DFT results

Formula	Space group	Case	measured	Functional	Remark	Result
Ga2Al2N3As	Pm	uniaxial strain ∥ [100]: -2%	-	DFT (PBE)	-	N(E) within ~0.2 eV of E_F 0.040 states/eV per atom
BiInAsSb	R3m	-	-	DFT-LDA	-	N(E) within ~0.2 eV of E_F 0.577 states/eV per atom
KFe2As2	I4/mmm	uniaxial strain ∥ [100]: -1%	-	DFT (PBEsol)	-	N(E) within ~0.2 eV of E_F 0.840 states/eV per atom; spin polarisation of the electronic states near the Fermi level -64.73 %; max. atomic spin moment m_s 0.827 Bohr magnetons; strain-induced change in total energy 0.254 meV atom⁻¹; σ_uniaxial (tensile > 0) -0.489 GPa
RuNi	P4/nmm	-	-	DFT (PBEsol)	-	N(E) within ~0.2 eV of E_F 1.367 states/eV per atom; mean Fermi speed 3.343 10⁵ m/s
Hf2NbTa2C5	Imm2	sheared by +2.25% between the [100] and [001] axes	-	DFT (PBEsol)	doubtful: the k-mesh, or the interpolation on it, may be too coarse	N(E) within ~0.2 eV of E_F 0.309 states/eV per atom
ZrNbB4	P6/mmm	in the TiNbB4 lattice	-	WC	-	N(E) within ~0.2 eV of E_F 0.200 states/eV per atom
CuZn4	C2/m	uniaxial strain ∥ [100]: +3%	-	DFT (PBE)	-	N(E) within ~0.2 eV of E_F 0.195 states/eV per atom; σ_uniaxial (tensile > 0) 3.811 GPa
MgZnCu	Imma	uniaxially strained by +3.6% along [100], zero transverse strain	-	DFT (PBE)	-	N(E) within ~0.2 eV of E_F 0.266 states/eV per atom; σ_uniaxial (tensile > 0) 4.720 GPa
Fe4Co3Pd	Im-3m	-	-	r²SCAN+rVV10	-	N(E) within ~0.2 eV of E_F 0.688 states/eV per atom; spin polarisation of the electronic states near the Fermi level -60.71 %; max. atomic spin moment m_s 3.160 Bohr magnetons
Ti2W3	Fmmm	(010) in-plane biaxial strain of -0.75%	-	SCAN	-	N(E) within ~0.2 eV of E_F 1.043 states/eV per atom
HfAu2	I4/mmm	-	-	DFT (PBEsol)	-	N(E) within ~0.2 eV of E_F 0.498 states/eV per atom; mean Fermi speed 3.090 10⁵ m/s
B19 TiAu martensite	-	-	ordered moment 0.15 μB (orthorhombic Pmma, for Ti, neutron diffraction)	LAK	-	N(E) within ~0.2 eV of E_F 0.712 states/eV per atom; mean Fermi speed 3.691 10⁵ m/s; spin polarisation of the electronic states near the Fermi level 7.00 %; max. atomic spin moment m_s 0.938 Bohr magnetons
MoHg6	Fm-3m	-	-	RPBE	doubtful	N(E) within ~0.2 eV of E_F 0.346 states/eV per atom
Cu3PAs	P-6m2	under an applied pressure of 8 GPa	-	DFT (PBE)	-	N(E) within ~0.2 eV of E_F 0.710 states/eV per atom
HfZrTiN3	I4mm	-	-	DFT-LDA	-	N(E) within ~0.2 eV of E_F 0.339 states/eV per atom
La4InSnSi4	P4/m	under an applied pressure of 6 GPa	-	DFT (PBE)	-	N(E) within ~0.2 eV of E_F 0.447 states/eV per atom
Sb4P3As	Amm2	in the In4P3As lattice	-	DFT (PBE)	-	N(E) within ~0.2 eV of E_F 0.420 states/eV per atom
CoNiGe2	Pmc21	on the lattice of PdNiGe2	-	DFT (PBE)	-	N(E) within ~0.2 eV of E_F 0.430 states/eV per atom
SnTiS2Se2	-	freestanding sheet	-	DFT-LDA	-	N(E) within ~0.2 eV of E_F 0.239 states/eV per atom
CuBr2	C2/m	(001) in-plane biaxial strain of -0.8%	-	r²SCAN+D3(BJ)	-	N(E) within ~0.2 eV of E_F 0.686 states/eV per atom; mean Fermi speed 3.403 10⁵ m/s; strain-induced change in total energy 0.721 meV atom⁻¹; direction-averaged in-plane stress σ_ip (positive for tension) -0.530 GPa
ZrNiSi2	Pmn21	-1.5% biaxial strain parallel to (010), zero out-of-plane strain	-	AM05	-	N(E) within ~0.2 eV of E_F 0.288 states/eV per atom
Sc2AuZnGe2	Pmm2	-	-	DFT (PBEsol)	-	N(E) within ~0.2 eV of E_F 0.444 states/eV per atom
ZrSiSe4	Cmmm	-	-	DFT (PBE)	-	N(E) within ~0.2 eV of E_F 0.178 states/eV per atom
Ni	Im-3m	-	Ni (fcc, Fm-3m): ordered moment 0.6 μB (for Ni, 0 K, neutron diffraction)	DFT (PBE)	-	N(E) within ~0.2 eV of E_F 1.625 states/eV per atom; mean Fermi speed 2.775 10⁵ m/s; spin polarisation of the electronic states near the Fermi level -56.28 %; max. atomic spin moment m_s 0.552 Bohr magnetons
alpha-Zr	P63/mmc	at 4 GPa	-	r2SCAN meta-GGA	-	N(E) within ~0.2 eV of E_F 0.830 states/eV per atom; mean Fermi speed 3.837 10⁵ m/s
Zr2Ge2TeO	P4mm	under an applied pressure of 5 GPa	-	DFT (PBEsol)	doubtful: the average over energy may be far from the value at the Fermi level itself, and can even change the other way	N(E) within ~0.2 eV of E_F 0.166 states/eV per atom
B2 NbRu	-	-	-	r2SCAN meta-GGA	-	N(E) within ~0.2 eV of E_F 1.502 states/eV per atom; mean Fermi speed 3.230 10⁵ m/s
AuSn2Sb2	C222	-	-	PBEsol+D3(BJ)	doubtful: the cells may differ in a second way, such as a distortion that only some of them made, so their differences needn't come from the stated change	N(E) within ~0.2 eV of E_F 0.472 states/eV per atom
HfTiAg	I4mm	(100) in-plane biaxial strain of +0.5%	-	DFT-LDA	-	N(E) within ~0.2 eV of E_F 0.534 states/eV per atom; mean Fermi speed 3.937 10⁵ m/s
rock-salt HfN	Fm-3m	-	-	DFT (PBEsol)	-	N(E) within ~0.2 eV of E_F 0.300 states/eV per atom; mean Fermi speed 11.02 10⁵ m/s
AuNi2SbO4	P2/m	-	-	r2SCAN meta-GGA	-	N(E) within ~0.2 eV of E_F 0.519 states/eV per atom
TiWSi4	Amm2	-	-	DFT (PBEsol)	-	N(E) within ~0.2 eV of E_F 0.534 states/eV per atom